Task: estimate the BLYP result for kagome CsTi3Bi5.
Answer: elastic stiffness constant C33 15.2 GPa, elastic stiffness constant C44 3.6 GPa and elastic stiffness constant C66 15.5 GPa

Task: estimate the r2SCAN+D3 result for 3R-zirconium dichloride.
Answer: V/N 21 Å³ per atom
Experimentally, it has a volume of 21.33 Å³/atom (diffraction).

Q: What does vdW-DF-cx give for half-Heusler MnPtSn [F-43m]?
A: The spin magnetic moment μS on the manganese atom is 3.66 μ_B.
Experimentally, it has an ordered moment of 3.52 μB (cubic half-Heusler, for Mn, 2 K, powder neutron diffraction).

Task: estimate the rev-vdW-DF2 result for BIBO (bismuth triborate).
Answer: elastic stiffness constant C33 123 GPa, elastic stiffness constant C44 16.4 GPa and elastic stiffness constant C66 69.7 GPa

Q: What does r2SCAN+U+rVV10 give for trigonal Cu3Mg(OH)6Cl2 [P-3m1, #164]?
A: The formation energy per atom is -1.3 eV atom⁻¹.

Q: What does AM05 give for alpha-molybdenum disilicide?
A: The incompressibility is 226 GPa.
In experiments on MoSi2 (I4/mmm), the bulk modulus is 193.5 GPa (tetragonal, about 96% dense, 6.041 g/cc).

Task: estimate the r2SCAN+D4 result for SrTa2O6 [Pnma].
Answer: formation energy per atom -3.3 eV atom⁻¹

Q: What does r2SCANh give for green phase BaDy2CuO5 (remark: 4f moments left out)?
A: The spin magnetic moment μS on the copper atom is 0.68 μ_B.

Task: estimate the rVV10 result for tetragonal K2Ce(PO4)2 [I4_1/amd, #141].
Answer: V/N 16 Å³ per atom
Experiment gives K2Ce(PO4)2 (I41/amd) a volume of 15.86 Å³/atom (diffraction).

Task: estimate the revPBE+D3 result for CsOs2O6 [Fd-3m].
Answer: longitudinal sound speed 5.73 km/s, shear-wave speed 3.36 km/s and Debye temperature 451 K
Experiment gives it a Debye temperature of 232 K (β-pyrochlore).

Task: estimate the HSE06 result for alpha-BaZn2As2 [Pnma, #62] (on the r2SCAN structure).
Answer: computed band gap 0.8 eV
Experiment gives BaZn2As2 (tetragonal ThCr2Si2-type (beta), I4/mmm) a band gap of 0.23 eV (ceramic, four-probe dc conductivity).

Q: What does r²SCAN give for orthorhombic BiMn2O5 [Pbam, #55]?
A: The unit cell dimension a is 7.538 Å, the lattice constant b is 8.557 Å and the lattice parameter c is 5.736 Å.
Experiment gives it a = 7.53, b = 8.528, c = 5.754 Å (orthorhombic Pbam, phase P1 (magnetic ground state), 10 K, synchrotron powder XRD, on the paper's own axes).

Task: estimate the BEEF-vdW result for orthorhombic calcium zirconate [Pnma, #62].
Answer: shear modulus of a randomly oriented polycrystal 86.9 GPa, Young's modulus of a randomly oriented polycrystal 218 GPa, isotropic Poisson's ratio 0.252, elastic stiffness constant C11 279 GPa, elastic stiffness constant C12 81.7 GPa and elastic stiffness constant C13 102 GPa
Experimentally, it has a Young's modulus of 180 GPa (ceramic).

Task: estimate the r2SCANh result for orthorhombic Sr2Si5N8 [Pmn2_1, #31] (on the r2SCAN structure).
Answer: computed smallest direct band-gap energy Eg,dir 4.46 eV
Experiment gives it an optical gap of 4.68 eV (at an unstated temperature, by diffuse reflection, on a powder).

Task: estimate the rVV10 result for K3Nb2AsSe11 [Cc].
Answer: V/N 28 Å³ per atom
As measured, K3Nb2AsSe11 (Cc) has a volume of 27.76 Å³/atom (diffraction).

Q: What does r2SCAN+rVV10 give for CuAs2O4 [P42/mbc]?
A: The V/N is 14 Å³ per atom.
As measured, it has a volume of 14.65 Å³/atom (diffraction).